DFT results

Crystal, Space group, Case, Theory, Remark, Result, measured
SnGe6Se3Te4, R3m, "+1.5% biaxial strain in (0001), no Poisson relaxation", r2SCAN+rVV10, -, mean distance to the nearest neighbour 2.796 Å; shortest distance from Se to its first shell of neighbours 2.703 Å; longest distance from Se to its first shell of neighbours 3.151 Å, -
Na2AlH5, P4/mmm, biaxially strained by +1.2% in the (110) plane, DD-PBE0, -, computed smallest direct gap 4.646 eV; median energy of the optical transitions 9.600 eV, -
GaBiTa2O8, Cm, on the lattice of InGaTa2O8, HSE06, -, computed smallest direct gap 4.280 eV, -
Sr3Ca3As4Sb2, P-62m, -, PET-OMAD-S+D3(BJ) (machine-learned potential), -, shear modulus (Hill average) 23.10 GPa; Young's modulus (Hill average) 59.24 GPa; elastic constant C11 66.66 GPa; elastic constant C12 34.68 GPa; elastic constant C13 30.33 GPa; elastic constant C33 84.73 GPa, -
MgIrF6, R-3, -, r2SCAN+D3(BJ), -, magnetic moment 0.12 μB per atom, -
In2Al4As5Sb, P3m1, -, PET-MAD-S 1.6 (machine-learned potential), -, volume 25.8 Å³ per atom, -
YMnIn, C2/m, -, r2SCAN, -, density 6.747 g/cm³; mean distance to the nearest neighbour 2.596 Å; lattice constant a 13.76 Å; lattice constant b 3.566 Å; lattice constant c 5.329 Å; β of the conventional cell 103.1 °, -
rock-salt mercury sulfide, Fm-3m, -, PBEsol, -, volume 20.2 Å³ per atom, HgS (F-43m): volume 25.05 Å³/atom (diffraction)
Cr7Ge, Pm-3, +2% biaxial strain in the (111) plane, HSE06, -, volume 11.6 Å³ per atom, -
RePt2SSe5, P3m1, -, r2SCAN+rVV10, doubtful, formation energy -0.31 eV per atom, -
Hf2MoPt, P4/mmm, -, PET-OMAD-S (machine-learned potential), -, formation energy -0.64 eV per atom, -
Ga4Al2N3AsP2, R3, biaxially strained by +2.4% in the (0001) plane, rMS-RPBEl, -, density of states within about 0.4 eV of the Fermi level 0.070 states/eV per atom, -
MnSbS2Br, C2/m, -2% biaxial strain in the (001) plane, LDA, -, volume 20.9 Å³ per atom, unstrained MnSbS2Br (C2/m): volume 23.38 Å³/atom (diffraction)
LaBiS, P4/nmm, biaxially strained by -0.8% in the (001) plane, v2-sregTM, "doubtful: the k-mesh, or the interpolation on it, may be too coarse", density of states within about 0.2 eV of the Fermi level 0.091 states/eV per atom, -
YNi2P2, Fddd, -, r2SCAN, -, formation energy -1.01 eV per atom, -
CoNiCu3, Imm2, -, PBEsol, -, volume 10.9 Å³ per atom, -